First-principles data

- BaCl2 (space group P-62m): PBE+D3 volume 30.2 Å³/atom [experiment: BaCl2 (Fm-3m): volume 32.95 Å³/atom (diffraction)]
- Zr$_{6}$CoAlSb (zirconium cobalt aluminum antimonide) (space group P$\bar{6}$2c): MACE-MPA-0 (machine-learned potential) (remark: doubtful: it relaxed to a cell whose proportions differ from the given one's by over 8%) formation energy -0.46 eV/atom
- GeSi$_{2}$O$_{6}$ (space group C2), +1.6% [001] uniaxial strain: DFT-LDA calculated smallest direct gap 5.335 eV
- AlN (space group P63/mmc): r2SCAN+D3(BJ) volume 8.4 Å³/atom [experiment: AlN (P63mc): volume 10.43 Å³/atom (diffraction)]